First-principles data

ZrNi₂P₂ [I4/mmm, #139] was studied in PBEsol, where its net magnetization equals 0.0 μ_B/atom.
Within PBEsol, dihafnium silicide [I4/mcm, #140] is found to have an ωln of 16.3 meV and an electron–phonon coupling constant times mean square phonon energy of 102 meV².
KMgAs [P4/nmm, #129] was studied in r²SCAN+rVV10, where its theoretical Kane energy at the minimum direct band gap equals 6.11 eV and its theoretical absorption onset offset E_onset − Eg equals 0.10 eV.
schafarzikite-type MgSb₂O₄ was studied in the Bethe-Salpeter equation (on r²SCAN's bands), where its S1 exciton binding energy (BSE) equals 0.464 eV, its E(first bright exciton) − E(S1) equals 356 meV, its E(first non-dark singlet) − E(S1) equals 254 meV and its E(S1) − E(T1) equals 248.1 meV.
Within r2SCAN, LiNi2Al [Fm-3m] is found to have a formation energy of -0.4 eV atom⁻¹.
Within r²SCAN, an upper bound, sodium dititanate [C2/m, #12] is found to have a potential well depth ΔE of the polar state of 0.0 meV per atom and a barrier height ΔE for switching the polarization from +P to −P of 0.0 meV per atom.
Within HSE06, CsAu₃Se₂ [P-3m1, #164] is found to have a theoretical smallest valence-to-conduction band separation at the same k-point of 2.65 eV and a theoretical Eg^SOC of 2.29 eV.
Within r²SCAN, averaged at 300 K, Tl2CdZrS4 [C2/c] is found to have a direction-averaged hole mass of 0.36 mₑ.
Within the Bethe-Salpeter equation (on r²SCAN's bands), SiB₃N₃H₄ [Cm, #8] is found to have a S1 exciton binding energy (BSE) of 1.170 eV, an E(first bright exciton) − E(S1) of 0.000 meV, an E(first non-dark singlet) − E(S1) of 0.000 meV, a first bright exciton's total oscillator strength of 5.72 per nm³, a lowest bright exciton oscillator strength for optimally polarised light of 17.1 per nm³ and an E(S1) − E(T1) of 107.9 meV.
Within r²SCAN+rVV10, lead iodide [Fm-3m, #225] is found to have a formation energy of -0.6 eV atom⁻¹. Measurements on PbI2 (P-3m1) find a formation enthalpy of -175.5 kJ/mol (standard enthalpy quoted from a thermochemical table).
Li4PdF2 [I4/mmm] was studied in r2SCAN, where its formation energy equals -1.9 eV atom⁻¹.
Within r²SCAN+rVV10, CsBaBi [P63/mmc] is found to have a formation energy of -0.9 eV atom⁻¹.
Within r²SCAN's bands fitted to HSE06's (with spin-orbit coupling), NaScS2 [I41/amd] (temperature: 300, bands: hse06, carriers: holes, doping: 19) is found to have an Eg used (HSE06+SOC) of 2.47 eV.
K2O2 [Cmce] was studied in r2SCAN, where its formation energy equals -1.2 eV atom⁻¹. In experiments on it, the formation enthalpy is -494.1 kJ/mol (298.15 K).
Hg₂SnS₄ [I-4, #82] was studied in r2SCAN, where its static relative permittivity equals 16.
Within r2SCAN, Cs₂PdCl₂F₃ [P4/mmm, #123] is found to have a net magnetization of 0.0 μ_B/atom.